Computed values

| Formula | Space group | Case | Functional | Remark | Result | experimental value |
|---|---|---|---|---|---|---|
| AlWO4 | P-3m1 | - | SOGGA11 | - | volume 17.4 Å^3/atom | AlWO4 (C2/m): volume = 9.78 Å³/atom (diffraction) |
| cobalt chromite (CoCr2O4) | I41/amd | substitutional copper on the cobalt site (Cu_Co), substituted fraction x = 1/4 | DFT (PBEsol) | - | M_tot per cell 14 μ_B; maximum atom-resolved spin moment 2.677 μ_B | - |
| Ga2InTeSe2 | Cm | freestanding sheet, thickness of 2 layers | r2SCAN+D3(BJ) | - | cleaving energy 0.26 J m⁻² | - |
| GaSc5N6 | C2/m | (010)-oriented surface, film thickness 14.1 Å | HSEsol | - | theoretical smallest direct gap 1.645 eV | - |
| Sc6Sb5Se | C2/m | (010)-oriented surface, film thickness 18.3 Å | PET-OMAD-S (machine-learned potential) | - | γ_surf 1.13 J m⁻² | - |
| Cu2LaSrAs2 | P-3m1 | neutral strontium-on-lanthanum antisite (Sr_La), 24-atom host supercell | r2SCAN+SOC | - | density of electronic states g(E) within roughly 0.4 eV on either side of the Fermi level 0.313 states/eV per atom | - |
| strontium pyroniobate (Sr2Nb2O7) | C2/m | - | DFT (PBEsol) | - | Hill-averaged shear modulus G_H 23.43 GPa; Hill-averaged Young's modulus 64.27 GPa; Hill-averaged Poisson ratio 0.371; aggregate compressional wave velocity V_P 5.308 km/s; speed of sound (shear waves, polycrystal) 2.400 km/s | - |
| Ti4CrCN4 | R-3m | neutral C vacancy, 40-atom cell | DFT (r2SCAN) | - | density of electronic states g(E) within roughly 0.4 eV on either side of the Fermi level 0.346 states/eV per atom; spin polarization near the Fermi level -12.70 %; M_tot per cell 9.463 μ_B; maximum atom-resolved spin moment 2.419 μ_B | - |
| CoI3 | C2/m | freestanding sheet, 1L | r2SCAN+rVV10 | - | hole conductivity effective mass (directional harmonic mean) 0.723 m_0 | - |
| chromium thiophosphate (CrPS4) | C2/m | freestanding sheet, thickness of 2 layers | DFT-LDA | - | E_vac − E_VBM 5.62 eV | - |
| Co2EuSi2 | I4/mmm | - | optB86b-vdW+U | - | magnetic moment 1.41 μ_B/atom | - |
| Zn2La3 | I4/mmm | (101)-oriented surface, film thickness 11.0 Å | vdW-DF3-opt2 | - | γ_surf 1.08 J m⁻² | - |
| CoFePI | Pmm2 | - | rev-vdW-DF2 | - | formation energy from the elements -0.11 eV per atom | - |
| Pd6WMg | P4/mmm | neutral magnesium-on-tungsten antisite (Mg_W), 32-atom host supercell | r2SCAN+D3(BJ) | - | density of electronic states g(E) within roughly 0.4 eV on either side of the Fermi level 0.535 states/eV per atom | - |
| AgCoSb2 | P-3m1 | - | DFT (r2SCAN) | - | lattice constant a 4.070 Å; lattice constant c 5.599 Å; density ρ 8.484 g/cc; mean nearest-neighbour distance 2.638 Å; average distance d_avg from Ag to the 8 nearest atoms 2.886 Å | - |
| TiTe2 | R-3m | - | DFT-LDA | - | density of electronic states g(E) within roughly 0.4 eV on either side of the Fermi level 0.545 states/eV per atom | - |
| CuNiPd | I4mm | neutral copper-on-nickel antisite (Cu_Ni), 27-atom host supercell | hybrid DFT (HSE06) | - | density of electronic states g(E) within roughly 0.4 eV on either side of the Fermi level 0.275 states/eV per atom; spin polarization near the Fermi level -9.84 %; maximum atom-resolved spin moment 1.018 μ_B | - |
| RhZnF6 | R-3 | (10-10)-oriented surface, film thickness 5.8 Å | hybrid DFT (HSE06) | doubtful: this k-mesh is coarse for a metal | E_vac − E_VBM 9.85 eV | - |
| Ca2LaBiO6 | R-3 | - | DFT-LDA | doubtful: it includes the strain energy of another functional's geometry | formation energy from the elements -2.54 eV per atom | - |
| Cu8AgPt3 | Pmmm | substitutional gold on the copper site (Au_Cu) (site 4 of 5), substituted fraction x = 1/32 | r2SCAN+SOC | doubtful: it includes the strain energy of another functional's geometry | substitutional energy 0.34 eV | - |
| In2AlBP4 | Amm2 | Ga substituting for Al, 1 in 4 | DFT (r2SCAN) | - | substitutional energy 0.47 eV | - |
| In2AgAuPd | P3m1 | - | DFT (PBEsol) | - | volume 19.5 Å^3/atom | - |
| D022 NbPd3 | I4/mmm | Zn substituting for Nb, 1 in 9 | DFT (r2SCAN) | - | lattice constant a 3.908 Å; lattice constant c 7.966 Å; avg. dopant–NN distance (12 neighbors) 2.791 Å; ΔV_atom/V_atom -0.402 % | - |
| Hg3SnSe4 | I-42m | - | DFT (r2SCAN) | - | lattice constant a 6.329 Å; lattice constant c 12.60 Å; density ρ 6.819 g/cc; mean nearest-neighbour distance 2.714 Å; minimum nearest-neighbour distance 2.689 Å | - |
| PtY2Si | Amm2 | neutral silicon vacancy (V_Si), relative to the pure elements, supercell of 24 atoms | r2SCAN+SOC | - | formation energy E_f 1.85 eV | - |
| CuAu6V | Pmmm | - | PBEsol+DMFT | - | largest screened d-shell local moment in the paramagnetic phase 3.221 μ_B; largest instantaneous d-electron local moment 3.404 μ_B | - |
| Ca3CdZn2N2As2 | Pm | - | WC | doubtful: it includes the strain energy of another functional's geometry | energy relative to the composition-weighted average of Ca2ZnNAs and Cd2ZnNAs in their P21/m forms -31.46 meV/atom | - |
| Bi3Ba5 | P63/mcm | - | hybrid DFT (HSE06) | - | density of electronic states g(E) within roughly 0.4 eV on either side of the Fermi level 0.314 states/eV per atom | - |
| Ag2HgSiS4 | I-42m | - | PET-OMAD-S (machine-learned potential) | - | volume 21.7 Å^3/atom | - |
| Bi2CaRa2 | Cc | substitutional cesium on the radium site (Cs_Ra) (5-fold site), substituted fraction x = 1/12 | DFT (r2SCAN) | - | lattice constant a 5.283 Å; b 19.94 Å; lattice constant c 9.059 Å; avg. dopant–NN distance (5 neighbors) 3.943 Å; ΔV_atom/V_atom 1.051 % | - |
| Zr2Mo3Si4 | P21/c | (010) surface, 6.7 Å film | r2SCAN+SOC | - | WF 3.65 eV | - |
| IrTiP | P-62m | (10-10)-oriented surface, film thickness 5.4 Å | hybrid DFT (HSE06) | doubtful | WF 4.28 eV | - |